formula & symmetry & system & theory & remark & result & expt. \\
\hline
Y$_2$ScAg & P4mm, tetragonal & at the lattice parameters of Y$_2$ScZn & GGA-PBEsol & - & ρλ perpendicular to the c-axis 10.50 10⁻¹⁶ Ω m²; ρ × λ parallel to the c axis 21.17 10⁻¹⁶ Ω m² & - \\
Au$_3$Al & P4/mmm, tetragonal & - & PET-MAD-S 1.6 (machine-learned potential) & - & formation energy per atom -0.2 eV per atom & - \\
ordered Hg$_{0.6}$Zn$_{0.4}$Te & I$\bar{4}$m2, tetragonal & - & Stillinger-Weber (force field) & - & B$_0$ 46 GPa & - \\
dicesium oxide (Cs$_2$O) & P$\bar{3}$m1, trigonal & - & rev-vdW-DF2 & - & calculated bandgap energy 0.9 eV & Cs2O (R-3m): band gap = 1.65 eV (powder, 4.2 K, optical absorption) \\
K$_2$Na$_2$Cd$_4$Bi$_3$As & I4mm, tetragonal & - & GGA-PBEsol & - & transverse elastic wave velocity in the polycrystal 1.245 km/s; elastic-constant Debye temperature T$_D$ 134.5 K & - \\
HgGeSb$_2$ & R$\bar{3}$m, rhombohedral & - & optB88-vdW & without LO-TO splitting & highest phonon wavenumber at q = 0 (without LO–TO splitting) 134 cm-1 & - \\
Al$_5$Sb$_3$Se$_3$ & Pmm2, orthorhombic & - & r²SCAN-L & - & hole effective mass (harmonic mean over directions) 0.305 mₑ & - \\
Na2BeGeSe3S & P1 & - & HSE06 hybrid DFT & - & calculated bandgap energy 3.2 eV & - \\